Calculated properties

Formula	Space group	Case	Functional	Result	experiment
BiO₄Ta	Pnna	-	r2SCAN	mass per unit volume 9.05 g cm⁻³; decomposition energy ΔEd (compound minus competing phases) -31 meV/atom; atomization energy per atom 5.99 eV atom⁻¹	BiO4Ta (phase not stated): density = 9.149 g/cm³ (from XRD lattice parameters)
Be₁₇Ta₂(0001) surface	R3̄m	-	RPBE	ΔE_H (RPBE) -0.66 eV; ΔE_S (RPBE) -2.84 eV; ΔE_H* − ΔE_S* (RPBE) 2.18 eV	-
ordered MgSnAs₁.₅P₀.₅	C2	point defect Cuᵢ	r²SCAN+rVV10	relaxation volume of one Cu interstitial 14.3 Å^3; change in total magnetic moment of the cell on adding one Cu atom 0.00 μB	-
LiGaO2	Pna21	-	the study of doping limits (r²SCAN, against HSE06's band edges)	n-type doping limit below the conduction band minimum -0.41 eV; p-type doping limit above the VBM 1.35 eV	-
HfOZr₃	R3	-	r²SCAN+rVV10	shear modulus 68 GPa; Young modulus 176 GPa	-
Ca₃MoN₄	Pmn2₁	-	HSE06	ΔHf -1.01 eV atom⁻¹	-
MgO₄V₂	I4₁/amd	-	r2SCAN	ΔHf -2.77 eV atom⁻¹	-
MgO₈Pb₂Sr₃(010) surface	Pm	-	r2SCAN	surface energy 1.09 J m⁻²	-
antiperovskite Ca₃OSn	-	point defect B_{O}	the study of a defect (r²SCAN, against HSE06's band edges)	defect formation energy for a midgap Fermi level, minimized over the allowed atomic chemical potentials 2.85 eV	-
Mg₃₆N	P3̄m1	nonmagnetic calculation	r2SCAN	computed bandgap 0.00 eV	-
BeCd₂O₃(010) surface	Cmc2₁	-	r2SCAN	surface energy 0.98 J m⁻²	-
Cu₂Hf(110) surface	I4/mmm	-	r2SCAN	WF 4.34 eV	-
HfTa2C3	Immm	(103) surface	r2SCAN	surface energy 1.78 J m⁻²	-
Co₄HoTb	F4̄3m	-	r2SCAN	mean atomic volume 15.2 Å3/atom	-
W3MoSe8	P-6m2	Ge on Se's site	the study of a defect (r²SCAN+rVV10, along one configuration coordinate)	full width at half height of the defect luminescence band at 300 K 0.27 eV; Huang-Rhys factor of the defect 11.4	-
NiZn₅	P6̄2m	-	r2SCAN	mean atomic volume 13.1 Å3/atom	-
Sc5Cu2	C2/c	(310) surface	r2SCAN	WF 3.53 eV	-
Ca₂O₇Ta₂	Fd3̄m	-	r2SCAN	mean atomic volume 12.9 Å3/atom	volume = 12.67 Å³/atom (diffraction)
LiMg₄O₁₆P₄Sc	P1̄	-	r2SCAN	net spin moment 0.00 μB per atom	-
Al₄GeO₈(201̄) surface	C2/m	-	r2SCAN	IP 8.43 eV	-
Ge₂I₆Pb	P3̄1m	-	G0W0@r²SCAN (with r²SCAN's spin-orbit coupling added)	computed minimum direct band gap (G0W0+SOC) 2.63 eV; computed Eg,dir − Eg (G0W0+SOC) 0.00 eV	-
Co₂FeO₄	Imma	-	HSE06	mean atomic volume 10.0 Å3/atom	-
C₂Hf₄O	C2/m	-	r2SCAN	mass per unit volume 12.89 g cm⁻³; decomposition energy ΔEd (compound minus competing phases) 77 meV/atom; atomization energy per atom 7.62 eV atom⁻¹; total density of states (TDOS) at EF 0.34 per eV per atom	-
Ba4Ti4O11	P4/mmm	-	r2SCAN	net spin moment 0.00 μB per atom	-